Calculated properties

| Formula | Symmetry | Method | ε∞ (r2SCAN) | lab value |
|---|---|---|---|---|
| Cs₃In₂AlTe₆ | I4/mcm, no. 140 | r²SCAN | 5.82 | - |
| ordered Hg₀.₅Zn₀.₅SnP₂ | I4̄2m, no. 121 | r²SCAN | 12.70 | - |
| Be₃BN₃ | P6₃/mmc, no. 194 | r²SCAN | 4.21 | - |
| Ba3PbSn4O12 | P4mm | r²SCAN | 4.55 | - |
| CuAl3PN5 | I-42m | r²SCAN | 4.93 | - |
| monoclinic double perovskite Sr₂CaMoO₆ | - | r²SCAN | 4.29 | - |
| Al4SiO8 | C2/m | r²SCAN | 2.91 | - |
| c-Zr₃N₄ | I4̄3d, no. 220 | r²SCAN | 11.23 | - |
| Mg₂ZnO₃ | P4/mmm, no. 123 | r²SCAN | 3.57 | - |
| WO₃ | Fd3̄m, no. 227 | r²SCAN | 5.34 | WO3 (P21/c): electronic permittivity 5 (300 K) |
| Li₂CdTiTe₄ | I4̄2m, no. 121 | r²SCAN | 6.97 | - |
| Tl₂HgCdInTa₃O₁₄ | C2/c, no. 15 | r²SCAN | 5.68 | - |
| LiBeVO4 | I-4 | r²SCAN | 3.35 | - |
| CdAl2SnAs4 | I-4 | r²SCAN | 10.59 | - |
| RaHfS3 | Pnma | r²SCAN | 7.78 | - |
| Zn₂BeSe₃ | Cc, no. 9 | r²SCAN | 6.13 | - |
| α-LiFeO2-type LiInO₂ | - | r²SCAN | 3.97 | - |
| CeSiO4 | I41/amd | r²SCAN | 5.19 | - |
| ordered Ba₄Ga₂Hf₀.₅Ti₀.₅TeO₁₂ | C2/m, no. 12 | r²SCAN | 4.48 | - |
| Sb₂Si₂O₇ | P1̄, no. 2 | r²SCAN | 3.40 | - |
| BeGe₃N₃F₅ | P3̄1m, no. 162 | r²SCAN | 2.86 | - |
| AgMg₂InO₄ | P3̄m1, no. 164 | r²SCAN | 4.04 | - |
| monoclinic ZnSiO₃ pyroxene | - | r²SCAN | 3.05 | - |
| Al₄SiC₄ | Pmmn, no. 59 | r²SCAN | 7.18 | - |
| La3InO6 | R-3 | r²SCAN | 4.05 | - |
| ReTeSeCl4 | I-4 | r²SCAN | 4.30 | - |
| LiZr2N3 | P-3m1 | r²SCAN | 7.93 | - |
| AgBe₆Au₁₁O₂₄ | C2/m, no. 12 | r²SCAN | 6.35 | - |
| chalcopyrite AgInTe₂ | - | r²SCAN | 9.75 | electronic permittivity 6.48 (300 K, E perpendicular to [111]) |
| ordered CuAlTe₁.₅Se₀.₅ | C2, no. 5 | r²SCAN | 8.12 | - |
| 3C-SiC | F4̄3m, no. 216 | r²SCAN | 6.52 | electronic permittivity 6.52 |
| Ge2SiN4 | P21/m | r²SCAN | 4.49 | - |